PET-OMat-S (machine-learned potential) run on Ba-Sr-Ca-Zn compound BaSrCa2Zn [P4/mmm] (remark: without LO-TO splitting) finished: highest Γ-point phonon frequency = 188 cm-1
DFT-LDA run on Nb-Pd-Au compound Nb6PdAu [Pm-3] finished: cell volume per atom = 16.8 Å³/atom
SCAN+rVV10 run on Sr-Mg-Pd-Zn compound SrMgPd2Zn [I-4m2] finished: DOS within ~0.2 eV of EF = 0.349 states/eV per atom
GW (G0W0@HSE06) run on rock-salt cadmium(II) sulfide, under biaxial strain of +1% in the (001) plane finished: calculated Eg^dir = 2.810 eV; vs observed: unstrained CdS (P63mc): band gap 2.42 eV
r2SCAN meta-GGA run on B2Sc3N5 [R3m] finished: cell volume per atom = 11.1 Å³/atom
HSE06 hybrid DFT run on CoSb2-type iridium dinitride, under uniaxial strain of +2.4% in the [010] direction finished: calculated Eg = 1.22 eV
HSE06 hybrid DFT run on Hf-Ni compound Hf5Ni [P4/mmm] (remark: without LO-TO splitting) finished: highest Γ-point phonon frequency = 146 cm-1
r2SCAN meta-GGA run on In2GaAlSb3As [P1], under biaxial strain of -1% in the (001) plane finished: cell volume per atom = 29.9 Å³/atom
DFT (PBEsol) run on W-Pt compound WPt [Pmma] finished: DOS within ~0.2 eV of EF = 0.660 states/eV per atom, mean Fermi speed = 3.959 10⁵ m/s, GH = 164.6 GPa, modulus of elasticity (Hill average) = 423.1 GPa, Hill-averaged Poisson ratio = 0.285, longitudinal sound velocity vl (polycrystalline) = 5.118 km/s
HSE06 hybrid DFT run on Mg3Cd2HgS6 (magnesium cadmium mercury sulfide) [P3m1] (remark: without LO-TO splitting) finished: highest Γ-point phonon frequency = 393 cm-1
r2SCAN meta-GGA run on GeSi2 [P-3m1] finished: cell volume per atom = 20.9 Å³/atom
HISS run on Cr3Co4Ge2 (chromium cobalt germanide) [P-3m1] (remark: doubtful: the cell isn't fully relaxed) finished: total magnetic moment per atom = 2.14 μ_B/atom
HSE06 hybrid DFT run on BiInSe3 (bismuth indium selenide) [P2_1/m] finished: average distance between In and its 6 nearest neighbours = 2.784 angstrom
DFT (PBEsol) run on BaSr2As2 (barium strontium arsenide) [P-3m1] finished: heat of formation = -1.10 eV per atom
RPA@r2SCAN run on Ir-Pd-Li compound Ir2PdLi3 [Cmmm] finished: heat of formation = 0.03 eV per atom
DFT (PBEsol) run on Zr3NiO [Cmcm] finished: softest optical mode frequency at q = 0 (negative if unstable) = 88.72 cm-1
r2SCAN meta-GGA run on TiAuB (titanium gold boride) [Cmcm], in the unit cell of TiCuB (remark: without LO-TO splitting) finished: highest Γ-point phonon frequency = 966 cm-1
r2SCAN meta-GGA run on ScAl5N6 (scandium aluminum nitride) [P-4m2], under biaxial strain of -0.8% in the (110) plane finished: calculated Eg = 3.08 eV
r2SCAN meta-GGA run on ordered Mg0.75Zn0.25O [Pmm2], under an applied pressure of 8 GPa finished: mean phonon thermal conductivity κph at a temperature of 300 K = 37.66 W/(m K), directionally averaged lattice thermal conductivity at 300 K without isotope scattering = 39.42 W/(m K)
HSE06 hybrid DFT run on MgMoO4 [I41/a] finished: cell volume per atom = 11.0 Å³/atom; vs observed: MgMoO4 (C2/m): volume 13.23 Å³/atom (293 K, diffraction)
BEEF-vdW run on V-Nb compound VNb [Fd-3m], in the unit cell of TaNb (remark: doubtful) finished: softest optical mode frequency at q = 0 (negative if unstable) = 123.8 cm-1
HSE06 hybrid DFT run on rock-salt barium monotelluride [Fm-3m], under biaxial strain of +0.75% in the (001) plane finished: calculated Eg^dir = 2.774 eV
PET-OMAD-S (machine-learned potential) run on GaAl3PSb3 [Pm] finished: Debye temperature (elastic) = 293.2 K
MS1 run on ordered In0.5Ga0.5N [I-42d] finished: cell volume per atom = 13.4 Å³/atom
r2SCAN+D3(BJ) run on ZnInGaS3Te [P1] (remark: doubtful: it includes the strain energy of another functional's geometry) finished: heat of formation = -0.79 eV per atom
DFT (PBEsol) run on Be2CdZn3Te6 [P3m1], +4.5% shear strain between [1-100] and [11-20] (remark: doubtful) finished: ε∞ (isotropic average) = 8.541, zero-frequency electronic refractive index (directional average) = 2.923
HSE06 hybrid DFT run on Hf4CN3 [I4/mmm] finished: DOS within ~0.2 eV of EF = 0.211 states/eV per atom
DFT (PBEsol) run on Ta-Nb-V-Mn compound Ta2NbV3Mn6 [Cmmm], (010) biaxial strain, ε∥ = +3%, ε⊥ = 0 (remark: without LO-TO splitting) finished: highest Γ-point phonon frequency = 313 cm-1
DFT-LDA run on SnSe [P21/m] (remark: doubtful: the gap is so narrow that the bands may be crossed or inverted) finished: calculated Eg = 0.10 eV; vs observed: SnSe (Pnma): band gap 0.88 eV (polycrystal, 95% dense, UV-Vis-NIR reflectance)
DFT (PBEsol) run on SrCuP (strontium copper phosphide) [F-43m] (remark: doubtful: the cell is unstable against strain in DFT) finished: C11 = 97.25 GPa, C12 = 33.88 GPa, C44 = -128.8 GPa
EAM (force field) run on W2AuPd3 [Pmm2], +0.8% uniaxial strain along [001] finished: cell volume per atom = 16.5 Å³/atom
r2SCAN+rVV10 run on Y-Ni-Cu compound Y4NiCu3 [P4/mmm] finished: heat of formation = -0.25 eV per atom